First-principles data

rhombohedral Lu2NS (space group R3m, rhombohedral) by r2SCAN → theoretical band gap 0.00 eV
tetragonal Pt2Ti3Si (space group P4/mmm, tetragonal) by r2SCAN → density of states within about 0.2 eV of the Fermi level 0.846 states/eV per atom
tetragonal Ir2HfSi2 (space group I4/mmm, tetragonal) by TM → theoretical band gap 0.00 eV
BaSnSeO6 (space group P312) by PBEsol+D3(BJ) → formation energy -1.57 eV per atom
monoclinic V2MgS6 (space group C2/m, monoclinic), (001) in-plane biaxial strain of -3% by SOGGA11-X → theoretical smallest direct gap 3.297 eV
tetragonal Zn2HfY (space group P4/mmm, tetragonal) by LDA → volume 18.6 Å³ per atom
SrB2C2 (space group I4/mcm) by mTASK → theoretical band gap 1.03 eV
WAl5 (space group R32) by r2SCAN → formation energy -0.17 eV per atom
tetragonal CuRh5 (space group P4/mmm, tetragonal) by PBEsol → resistivity from phonons at 300 K (in the basal plane) 7.690 μΩ cm, resistivity from phonons at 300 K (along c) 9.856 μΩ cm, electron-phonon coupling constant λ 0.344, electrons' mean free path at 300 K 6.204 nm
rhombohedral SnPb3Se4 (space group R-3m, rhombohedral), under biaxial strain of -3% in the (0001) plane, other dimensions fixed by LDA → lowest optical phonon at the zone centre (negative if imaginary) 47.95 cm⁻¹
monoclinic ordered Ge0.625Si0.375 (space group Pm, monoclinic) by r2SCAN+rVV10 → volume 21.5 Å³ per atom
orthorhombic AgAuRhY (space group Pmmm, orthorhombic) by r2SCAN → density of states within about 0.2 eV of the Fermi level 0.116 states/eV per atom, Drude plasma energy (mean over directions) 3.436 eV, resistivity times mean free path, ρλ (mean over directions) 37.16 10⁻¹⁶ Ω m²
trigonal SnS (space group P3m1, trigonal), (0001) in-plane biaxial strain of +1.5% by rev-vdW-DF2 (remark: doubtful: it relaxed to a cell whose proportions differ from the given one's by over 8%) → energy relative to the unstrained cell 1.897 meV/atom, mean in-plane stress, positive in tension 0.772 GPa
rhombohedral Ca2RbO6At (space group R-3, rhombohedral) by LDA → volume 16.0 Å³ per atom
monoclinic ZnCu2SiS2Te2 (space group C2, monoclinic), (001) in-plane biaxial strain of -1.5% by DD-r2SCANH → theoretical band gap 1.83 eV
w-BN (space group P63mc), +2.4% uniaxial strain along [1-100], other dimensions held by PBEsol → energy relative to the unstrained cell 9.484 meV/atom, uniaxial stress, positive in tension 21.30 GPa
cubic TiBa2LiO6 (space group Fm-3m, cubic) by PBEsol (remark: doubtful: two programs disagree under PBEsol) → density of states within about 0.2 eV of the Fermi level 0.661 states/eV per atom, largest spin moment on one atom 0.489 μB
tetragonal Ag3AuPt2 (space group P4/mmm, tetragonal), at p = 3 GPa by r2SCAN → lattice constant a 2.795 Å, lattice constant c 12.46 Å, density 15.53 g/cm³, mean distance to the nearest neighbour 2.795 Å, mean distance from the Ag site to its 12 nearest neighbours 2.843 Å
cubic Zn2PdHf (space group F-43m, cubic) by optB86b-vdW → volume 15.8 Å³ per atom
monoclinic WAs2 (space group C2/m, monoclinic), (001) in-plane biaxial strain of +0.5% by PBEsol → density of states within about 0.2 eV of the Fermi level 0.395 states/eV per atom, energy relative to the unstrained cell 0.826 meV/atom, mean in-plane stress, positive in tension 1.505 GPa
monoclinic Al2ScYN4 (space group C2/m, monoclinic) by PBEsol → lowest optical phonon at the zone centre (negative if imaginary) 187.8 cm⁻¹, mean electronic relative permittivity 8.138, long-wavelength refractive index (mean over directions) 2.853
AgAl4Si (space group R-3m) by PET-OMat-S (machine-learned potential) → bulk modulus 73 GPa
trigonal Al2Hf4CN (space group P-3m1, trigonal) by HISS+SOC → density of states within about 0.2 eV of the Fermi level 0.268 states/eV per atom
monoclinic SiN3Cl (space group P21/m, monoclinic) by PBEsol → volume 19.0 Å³ per atom
monoclinic InSe (space group C2/m, monoclinic), (100) in-plane biaxial strain of -0.75% by PET-MAD-S 1.6+D3(BJ) (machine-learned potential) (remark: doubtful: it relaxed to a cell whose proportions differ from the given one's by over 8%) → lowest optical phonon at the zone centre (negative if imaginary) 57.74 cm⁻¹
TaRh2Zn (space group P4/mmm) by HSE06 → bulk modulus 190 GPa
Cu3Au-type InPt3, (111) in-plane biaxial strain of +0.8% by PET-OMAD-S (machine-learned potential) → volume 16.0 Å³ per atom; vs measured: unstrained InPt3 (Pm-3m): volume 15.86 Å³/atom (diffraction)
tetragonal ZnSr2Te2F2 (space group P-4m2, tetragonal) by PBEsol → electron effective mass 0.23 electron masses
monoclinic Nb4Zr (space group C2/m, monoclinic), fixed TiNb4 cell by HSEsol → density of states within about 0.2 eV of the Fermi level 1.137 states/eV per atom
BBr3 (space group P63/m), at 3 GPa by HSE06+D3 (remark: without LO-TO splitting) → highest zone-center phonon 826 cm⁻¹
Ag2InAlSe4 (space group I-4) by PET-OMAD-S+D3(BJ) (machine-learned potential) → volume 24.8 Å³ per atom
rhombohedral Al2GaB2Sb5 (space group R3m, rhombohedral) by sX-LDA → theoretical band gap 0.00 eV